DFT results

compound & symmetry & case & theory & result & experiment \\
\hline
FeO6Sr2Te & No. 87 & - & DFT-PBEsol & net spin moment 0.41 μB/atom & - \\
BaCNa4S & No. 187 & lattice fixed to that of Na4SrCS & DFT-PBEsol & average nearest-neighbor distance 2.681 Å; average of the 3 shortest interatomic distances from the Ba site 2.718 Å & - \\
Pb2Sn4Se3Te3 & P2/m & -1.2% biaxial strain in the (001) plane & PET-MAD-S 1.6 (machine-learned potential) & mean atomic volume 30.5 Å³/atom & - \\
BiLaO6Ti2 & No. 155 & - & DFT-PBE & mean atomic volume 12.4 Å³/atom & - \\
FeHSe2 & No. 58 & - & PET-OMat-S (machine-learned potential) & bulk modulus B 109 GPa & - \\
cubic perovskite FeO3Sr & No. 221 & ferromagnetic & DFT-PBEsol & net spin moment 0.69 μB/atom & FeO3Sr (Pm-3m): saturation moment per atom = 0.7 μB (in a saturating field, 4 K, pulsed-field magnetization along [111]) \\
L12 CuNi3 & - & - & SevenNet-0 (machine-learned potential) & bulk modulus B 183 GPa & - \\
NiPd & No. 166 & (0001) biaxial strain, ε∥ = +1.5%, ε⊥ = 0 & MEAM (force field) & strain-induced change in total energy 7.598 meV per atom; average in-plane stress (tensile positive) 5.864 GPa & - \\